First-principles data

WMoSe4 (Pmma) by HSE06 => calculated energy gap 1.41 eV; vs measured: Mo0.5W0.5Se2 (monolayer, P63/mmc): optical gap 1.57 eV (monolayer, 300 K, photoluminescence)
PtBe (P213) by HSE06 => calculated energy gap 0.00 eV